Simulation summary

| Compound | Symmetry | System | Method | Result | measured |
|---|---|---|---|---|---|
| NiPdPt2Zr4 | P1, triclinic | P1-ordered, unlike-pair fraction 67% | PBEsol | D(E) averaged from about 0.4 eV below to about 0.4 eV above EF 0.807 states/eV per atom; total energy with respect to the Pm-ordered phase -2.264 meV per atom | - |
| BaTiRuO6 | P-31m | at 3 GPa | r2SCAN | D(E) averaged from about 0.4 eV below to about 0.4 eV above EF 0.722 states/eV per atom | - |
| C14H8CuP6O2 | P-1, triclinic | at 3 GPa | LDA | D(E) averaged from about 0.4 eV below to about 0.4 eV above EF 0.106 states/eV per atom | - |
| BiLa4S7 | P-4m2, tetragonal | at 3 GPa | r2SCAN | D(E) averaged from about 0.4 eV below to about 0.4 eV above EF 0.201 states/eV per atom | - |
| Ca2ClFeO3 | P4/nmm, tetragonal | under biaxial strain of -1% in the (001) plane | r2SCAN | D(E) averaged from about 0.4 eV below to about 0.4 eV above EF 0.172 states/eV per atom; spin polarization P close to the Fermi level -62.25 %; largest local magnetic moment (spin contribution) 3.906 μ_B; energy relative to the unstrained structure 2.004 meV per atom; average in-plane stress (tensile positive) -2.064 GPa | Ca2ClFeO3 (P4/nmm): ordered moment = 3.89 μB (for Fe, at 4 K, by neutron diffraction, on a powder) |
| SiCoGe | Pnma | - | LDA | D(E) averaged from about 0.4 eV below to about 0.4 eV above EF 0.594 states/eV per atom | - |
| PdSbSe | P213 | - | PBEsol | D(E) averaged from about 0.4 eV below to about 0.4 eV above EF 0.407 states/eV per atom | - |
| BGaZr4 | P4/mcc, tetragonal | at 5 GPa | PBEsol | D(E) averaged from about 0.4 eV below to about 0.4 eV above EF 1.016 states/eV per atom | - |